Experimentally, Ba3V2O8 (R-3m) has an optical gap of 3.57 eV (powder, diffuse reflectance edge). Ba3V2O8 (R-3m) was studied in PBEsol, where its calculated band gap equals 3.73 eV.
Within r2SCAN+rVV10, C10H6Cl2N2S2 (P-1, No. 2) (external pressure of 3 GPa) is found to have a calculated band gap of 2.28 eV.
Cl3Mn (R-3, No. 148) was studied in r2SCAN+rVV10, where its mean atomic volume equals 22.6 A^3/atom.
Within PET-OMat-S (machine-learned potential), C2In2MnMo3 (P3m1, No. 156) is found to have a softest optical mode frequency at q = 0 (negative if unstable) of 62.43 cm^-1.
Within HSE06, Co3FeNi2 (Amm2, No. 38) is found to have a calculated band gap of 0.00 eV.
Within B3PW91, CdMgS2 (P3m1, No. 156) (+2% (10-10) biaxial strain) is found to have a calculated Eg (direct) of 3.185 eV.
BaSrAg2P2 (P-3m1) was studied in HSE06 (remark: doubtful: it includes the strain energy of another functional's geometry), where its formation energy per atom equals -0.84 eV/atom.
Within AM05, Mg2Co3Ga (R-3m) (remark: doubtful: it includes the strain energy of another functional's geometry) is found to have a formation energy per atom of -0.11 eV/atom.
Within r²SCAN, BaK2O4Pt (I-4m2, No. 119) is found to have a formation energy per atom of -1.61 eV/atom.
Pt7Al (Fm-3m) was studied in r2SCAN+SOC, where its formation energy per atom equals -0.33 eV/atom.
Bi9Cd4Sr9 (Pbam, No. 55) ((010)-plane biaxial strain: +2%, cell clamped out of plane) was studied in HSE06, where its calculated band gap equals 0.00 eV.
Within MS-B86bl, NiPt3 (P4/mmm, No. 123) (uniaxial strain ∥ [001]: -0.8%) is found to have a density of states within about 0.2 eV of the Fermi energy of 0.962 states/eV per atom, a ⟨vF⟩ of 4.326 10⁵ m/s, a spin polarisation in the vicinity of the Fermi level of -3.64 %, a maximum local spin moment of 1.021 μB, an energy difference ΔE with respect to the unstrained lattice of 0.652 meV atom⁻¹ and a uniaxial normal stress (compression negative) of -1.694 GPa.